With r2SCAN, of the electrons alone, at long wavelengths, we obtain for NbTiScO6 (space group P4_2) an optical refractive index of 2.352 and a birefringence Δn of 0.163.
With the Bethe-Salpeter equation (on r2SCAN's bands), we obtain for Ti2CoCsO6 (space group C2/m) a first bright exciton's total oscillator strength of 0.19 per nm³, an energy of the lowest singlet exciton relative to the lowest triplet of 699.2 meV, a f_osc (first bright exciton, optimal polarization) of 0.6 per nm³, a BSE-calculated electron–hole binding energy of the lowest-lying spin-singlet exciton of 1.742 eV, an energy of the first bright exciton relative to the lowest singlet exciton of 1098 meV and an offset above S1 of the lowest singlet exciton that is not optically dark of 0.000 meV.
Calculations on ZnPt4MgLi2 (space group P4/mmm) with phonons alone in PBEsol, at 300 K yield an electron mean free path at room temperature of 30.7 nm.
Calculations on Cu2GeS3 (space group Cmc21) with r2SCAN with independent particles and HSE06's gap yield a photovoltaic efficiency limit for an absorber thickness of 50 nm of 18.9 %.
With hybrid DFT (HSE06), we obtain for Li2NiO3 (space group C2/m) a calculated energy band gap of 2.89 eV.
In experiments on CsF (Fm-3m), the static permittivity is 8.08 (293 K). With DFT (r2SCAN), we obtain for B2 cesium fluoride a static k value of 16.2.
With r2SCAN+rVV10, an upper bound, we obtain for SnCdF4 (space group Pc) an E_nonpolar − E_polar of -2.5 meV atom⁻¹ and a polarization switching barrier of 38.2 meV atom⁻¹.
With the Wannier-Mott model (on r2SCAN's masses and permittivity), we obtain for Au3K3P2 (space group R-3m) (remark: by the Wannier-Mott model) a calculated Eb of the optical-gap exciton of 0.05 eV.